First-principles data

Crystal; Symmetry; System; Method; Result; lab value
FeMn3B2; Fmm2; -1% biaxial strain in the (001) plane; LDA; calculated band gap Eg 0.0 eV; -
cotunnite (lead dichloride); -; at a pressure of 2 GPa; LDA; volume 23 Å³ per atom; PbCl2 (Pnma) at ambient pressure: volume 25.91 Å³/atom (diffraction)